crystal; symmetry; experiment; functional; volume [Å³ per atom]
Cs₂Se₃; Cmc2₁; volume = 37.86 Å³/atom (diffraction); MACE-MPA-0 (machine-learned potential); 41.4
SnSiTe; P4/nmm; -; rVV10; 26.6
PdPt₃Ge₂Si₂; Pm; -; PBE; 16.2
Sb₂SeTe₂; R3m; Sb2SeTe2 (R-3m): volume = 30.32 Å³/atom (302 K, diffraction); LDA; 29.2
monoclinic GeP; C2/m; volume = 20.75 Å³/atom (90 K, diffraction); rev-vdW-DF2; 20.7
AlBiO₃; R3̄; -; PBEsol; 14.4
L10 AgSbTe₂; -; volume = 27.91 Å³/atom (293 K, diffraction); SevenNet-l3i5 (machine-learned potential); 28.8
Ti₂PtNiSi₂; Pmc2₁; -; PET-OMat-S+D3(BJ) (machine-learned potential); 13.6
BiInSe₃; R3m; -; PBE+D3(BJ); 26.5
RuIr; P6̄m2; -; SevenNet-0 (machine-learned potential); 14.3
InP; -; volume = 25.03 Å³/atom (diffraction); GFN1-xTB (tight binding); 26.7
LiNbO₃; C2/c; LiNbO3 (R3c): volume = 10.62 Å³/atom (293 K, diffraction); MACE-MPA-0+D3(BJ) (machine-learned potential); 12.1